Calculated properties

AuCrO2 in R-3m
functional: PET-OMat-S (machine-learned potential)
volume: 12.6 Å³/atom

Pb$_{5}$Se$_{2}$Te$_{3}$ in C2/m
functional: DFT (PBEsol)
volume: 31.4 Å³/atom

CdZn$_{2}$S$_{3}$ in I$\bar{4}$m2
functional: MACE-MPA-0 (machine-learned potential)
volume: 22.1 Å³/atom

Si$_{4}$SSe$_{7}$ in C2
functional: r2SCAN meta-GGA
volume: 26.0 Å³/atom

BaSr$_{2}$Zr$_{2}$SnO$_{9}$ in Cmmm
functional: DFT (PBEsol)
volume: 14.1 Å³/atom

BiBa3N in P63/mmc
functional: WC
volume: 33.1 Å³/atom

Li$_{4}$As$_{3}$PSe$_{8}$ in Cm
functional: r2SCAN meta-GGA
volume: 22.2 Å³/atom

SnHfGe$_{2}$O$_{8}$ in P2
functional: r2SCAN meta-GGA
volume: 10.6 Å³/atom

Na$_{6}$AsPS$_{4}$Se$_{4}$ in P1
functional: PET-OMAD-S (machine-learned potential)
volume: 22.6 Å³/atom

zinc diphosphide in I4$_{1}$22
functional: PET-OMAD-S (machine-learned potential)
volume: 18.0 Å³/atom
measured: ZnP2 (P43212): volume = 19.82 Å³/atom (diffraction)

B4 magnesium sulfide
functional: r2SCAN meta-GGA
volume: 22.6 Å³/atom
measured: MgS (Fm-3m): volume = 17.61 Å³/atom (diffraction)

monoclinic cesium dihydrogen phosphate in P2$_{1}$/m
functional: MACE-MPA-0 (machine-learned potential)
volume: 15.4 Å³/atom
measured: volume = 14.67 Å³/atom (diffraction)

Hf$_{3}$Fe$_{3}$PbGe$_{2}$ in P$\bar{6}$2m
functional: SevenNet-0 (machine-learned potential)
volume: 16.5 Å³/atom

rhombohedral antimony
functional: PET-MAD-S 1.6 (machine-learned potential)
volume: 31.7 Å³/atom
measured: volume = 29.96 Å³/atom (4 K, diffraction)

B1 rubidium chloride
functional: r2SCAN meta-GGA
volume: 36.2 Å³/atom
measured: volume = 35.63 Å³/atom (diffraction)

titanium nitride in I4/mmm
functional: PET-MAD-S 1.6 (machine-learned potential)
volume: 9.5 Å³/atom
measured: TiN (Fm-3m): volume = 9.49 Å³/atom (diffraction)

MgZnF$_{4}$ in Cmmm
functional: DFT (PBE)
volume: 11.8 Å³/atom

Ni$_{3}$Al$_{4}$ in C2/m
functional: DFT (PBEsol)
volume: 14.1 Å³/atom

Co in Fm-3m
functional: DFT (PBEsol)
volume: 10.4 Å³/atom
measured: volume = 11.13 Å³/atom (diffraction)

In$_{2}$SeS in P3m1
functional: PET-MAD-S 1.6+D3(BJ) (machine-learned potential)
volume: 27.7 Å³/atom

Al$_{2}$AsP in P$\bar{4}$m2
functional: DFT (PBEsol)
volume: 21.6 Å³/atom

Si$_{3}$Ge$_{2}$Sn in P3m1
functional: r2SCAN meta-GGA
volume: 23.2 Å³/atom

Fe$_{6}$PtSi in P4/mmm
functional: MACE-MPA-0 (machine-learned potential)
volume: 12.2 Å³/atom

VW$_{2}$ in Fmmm
functional: DFT (PBEsol)
volume: 14.8 Å³/atom

MgZnO$_{2}$ in P4/mmm
functional: DFT (PBEsol)
volume: 9.6 Å³/atom

NaAgO in F$\bar{4}$3m
functional: DFT (PBEsol)
volume: 14.6 Å³/atom
measured: NaAgO (I-4m2): volume = 17.37 Å³/atom (diffraction)

CdZn$_{4}$Se$_{3}$Te$_{2}$ in R3m
functional: DFT (PBEsol)
volume: 25.7 Å³/atom

GeBi$_{2}$Te$_{4}$ in R3m
functional: rev-vdW-DF2
volume: 32.6 Å³/atom
measured: GeBi2Te4 (R-3m): volume = 29.61 Å³/atom (diffraction)

LaY$_{3}$Se$_{4}$ in Pm$\bar{3}$m
functional: PET-OMAD-S (machine-learned potential)
volume: 24.1 Å³/atom

Ge$_{3}$SnSi$_{2}$N$_{8}$ in Pm
functional: r2SCAN meta-GGA
volume: 12.3 Å³/atom

zinc-blende aluminum antimonide
functional: r2SCAN meta-GGA
volume: 29.6 Å³/atom
measured: volume = 28.86 Å³/atom (diffraction)

Co$_{4}$NiPt$_{2}$Cu$_{5}$ in Pmm2
functional: DFT (PBE)
volume: 12.3 Å³/atom